Simulation summary

formula  symmetry  system  measured  functional  remark  result
ZnLaAs2(100) slab  P4/nmm, No. 129  4.1 Å film  -  r²SCAN  doubtful  average DOS within approximately ±0.2 eV of the Fermi level 0.567 states/eV per atom
Ni3GaTe2  P63/mmc  -  -  rVV10  -  elastic stiffness c33 60.68 GPa; elastic stiffness c44 15.76 GPa; Poisson's ratio (Hill) 0.297
In2Ga2Al2PN5  C2  -  -  r²SCAN  -  crystal density 5.320 g/cm3; mean NN distance 2.004 Å; length of lattice vector a 6.751 Å; length of lattice vector b 28.59 Å; unit cell dimension c 4.783 Å; lattice parameter β (conventional cell) 134.9 deg
TaScBa2O6  P4/mmm, No. 123  -  -  r2SCAN+D3(BJ)-ATM  -  atomic volume 13.9 Å³/atom
Zn3Ca2(100) slab  P4/mbm, No. 127  14.1 Å film  -  r²SCAN  -  surface energy γ 0.65 J m⁻²
Cd3BeTe2Se2  Cmm2, No. 35  -  -  HSE  -  B0 50 GPa
MnSn2Te4(100) slab  C2/m, No. 12  20.3 Å film  -  HSE  -  magnetic moment 0.58 μ_B/atom
stannite-type CZTS  -  Pt atom occupying a Sn lattice site (Pt_Sn), 1 in 4  -  r²SCAN  -  length of lattice vector a 5.416 Å; unit cell dimension c 10.62 Å; ⟨d⟩ from the doped site to its 4 NNs 2.324 Å; ΔV_atom/V_atom -1.770 %
CdSiPAs  Cc, No. 9  -  -  HSE  -  calculated min. direct gap 1.833 eV; reciprocal of the direction-averaged inverse hole effective mass 0.232 m_e
hafnium trisulfide  P2_1/m, No. 11  vanadium atom occupying a Hf lattice site, 1 in 8  undoped HfS3 (monoclinic P2_1/m, P21/m): band gap 2.45 eV (single crystal, UV-VIS absorption)  rVV10  -  calculated largest energy gap near the Fermi level 0.732 eV; calculated energy gap between occupied and unoccupied states 0.732 eV
Al3GaSb2As2  Amm2, No. 38  -  -  LC-ωPBE  -  atomic volume 24.9 Å³/atom
La5CS4  -  (110)-oriented slab, about 13 Å thick ({210} on the underlying cubic axes)  -  vdW-DF2  -  average DOS within approximately ±0.2 eV of the Fermi level 0.574 states/eV per atom